Calculated properties

Measurements on In0.5Al0.5P (zincblende random alloy, F-43m) find a smallest direct gap of 2.6 eV (film, low-temperature optical absorption). At the PW91 level, CuPt-ordered InAlP2 (R3m) shows a calculated band gap of 1.4 eV.
According to DFT-PBE, Lu2GaAlO6 (R3) has a volume of 12 Å³ per atom.
At the WC level, Ge2ZrTiO6 (Fm-3m) shows a mean electron mass of 0.28 electron masses.
Measurements on unstrained LaAlO3 (R-3c) find a volume of 11.05 Å³/atom (diffraction). At the DFT (LDA) level, rhombohedral LaAlO3 (R-3c) (+3% biaxial strain in the (11-20) plane) shows a volume of 11 Å³ per atom.
According to SevenNet-l3i5 (machine-learned potential), Sr2Au3Sb3O8 (R32) has a volume of 16 Å³ per atom.
When SrMnO3 (P63/mmc) is measured, the volume is 11.64 Å³/atom (diffraction). According to MACE-MPA-0 (machine-learned potential), cubic perovskite strontium manganite (remark: not the ground state) has a volume of 12 Å³ per atom.
At the DFT-PBEsol level, CaCdGeP2 (P6_3mc) shows a bulk modulus of 54 GPa.
At the DFT (LDA) level, HfTiV2O8 (Imm2) shows a density of states within about 0.4 eV of the Fermi level of 0.369 states/eV per atom, a spin polarisation near the Fermi level of 68.14 % and a largest spin moment on one atom of 0.746 μB.
According to DFT-PBE, Al2AsSb (R3m) has a mean electron mass of 0.09 electron masses.
At the HSE06@PBE level, MgZn7Te8 (Pm) shows a calculated smallest direct gap of 2.216 eV.
At the DFT-PBEsol level, hexagonal InGaO3 (P6_3/mmc) (ε_biax = +1% in the (0001) plane) shows a strain normal to the (0001) plane of -0.971 %.
At the mBJ level, HfZr2TiO8 (Cmm2) shows a mean electron mass of 1.42 electron masses.
According to DFT-PBE, HfTi2VO8 (Cm) ((001) biaxial strain, ε_∥ = +3%, ε_⊥ = 0) has a mean distance to the nearest neighbour of 1.906 Å, a shortest distance from Hf to its first shell of neighbours of 2.040 Å and a longest distance from Hf to its first shell of neighbours of 2.261 Å.
At the DFT-PBE level, A-site-ordered perovskite BaLaCo2O6 (P4/mmm) (+3% [001]/[110] shear strain) shows a density of states within about 0.2 eV of the Fermi level of 0.823 states/eV per atom, a spin polarisation near the Fermi level of -75.66 %, a largest spin moment on one atom of 1.712 μB, an energy relative to the unstrained cell of 3.255 meV/atom and a shear stress of 2.960 GPa.
At the DFT (r2SCAN) level, barium zirconium selenide (Pnma) shows an elastic Debye temperature of 237.4 K.
According to DFT-PBE, GaY2As3 (Cmcm) (external pressure of 6 GPa) has a volume of 26 Å³ per atom.